Simulation summary

trigonal SnTa2CGe2 (P3m1, No. 156) by rev-vdW-DF2 → cell volume per atom 19 Å³/atom
hexagonal cesium rubidium magnesium chloride (CsRbMg2Cl6) (P-6m2, No. 187), under biaxial strain of -2% in the (0001) plane by MACE-MPA-0 (machine-learned potential) → cell volume per atom 28 Å³/atom
AlB6N7 (Fmm2), at 4 GPa by GFN1-xTB (tight binding) → directional harmonic mean hole mass ⟨1/m_h*⟩⁻¹ 3.370 m0
cubic CsO4Cl (F-43m), +3.6% biaxial strain in the (111) plane by DFT (PBE) → cell volume per atom 23 Å³/atom [lab value: unstrained CsO4Cl (F-43m): volume 21.01 Å³/atom (diffraction)]